Simulation summary

compound & symmetry & system & functional & remark & computed band gap [eV] & measured \\
\hline
Pb$_2$SnS$_3$ & P2$_1$/m & - & r2SCAN & - & 0.73 & - \\
Sr$_2$HfSnO$_6$ & Pmna & - & HSE06@PBE & - & 4.52 & - \\
Co$_5$Pt & P2/m & - & PBEsol & - & 0.00 & - \\
ordered KBr$_{0.25}$Cl$_{0.75}$ & Im-3m & - & r²SCAN+D4 & - & 5.53 & - \\
Y$_3$NbO$_7$ & Cmcm & - & WC & - & 2.84 & - \\
BaSrTi$_2$O$_6$ (BST50) & P4/mmm & - & PBEsol & - & 1.83 & Ba0.5Sr0.5TiO3 (alloy, Pm-3m): optical gap 3.2 eV (film, spin-coated at 8000 rpm on Si(100), annealed 850 C, reflectance Tauc plot) \\
LiGaS$_2$ (lithium thiogallate) & R3m & - & HSEsol & - & 1.67 & LiGaS2 (Pna21): band gap 4.15 eV \\
LuScSiGeO$_7$ & P1 & - & HSE06 & - & 6.42 & - \\
WP (tungsten phosphide) & P6$_3$mc & (10-10) slab, film 7.8 angstroms in thickness & WC & - & 0.00 & bulk WP (Pnma): band gap 0 eV (a metal, no gap) \\
ordered Ge$_{0.5}$Si$_{0.5}$O$_2$ & P-42$_1$m & (100) slab, film 4.4 angstroms in thickness & HSE06@PBE & - & 5.76 & - \\
ordered GaP$_{0.5}$As$_{0.5}$ & R3m & (11-20) slab, film 7.8 angstroms in thickness & r2SCAN & - & 1.30 & bulk GaP0.5As0.5 (alloy, F-43m): band gap 2.0 eV (300 K) \\
CsPbBrCl$_2$ perovskite & P4/mmm & - & GW (G0W0@PBEsol) & - & 2.40 & CsPbBrCl2 (alloy, Pnma): band gap 2.88 eV \\
SnSb$_2$Se$_2$Te$_2$ & R3m & 2D form, 2-layer slab & r²SCAN+rVV10 & doubtful: the gap is so narrow that the bands may be crossed or inverted & 0.12 & - \\
Sn$_2$PbGeSe$_4$ & - & 2D form & HSEsol & - & 1.55 & - \\
theta-alumina & - & (100) slab, film 5.8 angstroms in thickness & HSEsol & - & 5.88 & bulk Al2O3 (θ, C2/m): band gap 7.4 eV \\
Pb2SnSe2Te & I4mm & - & PBEsol & - & 0.16 & - \\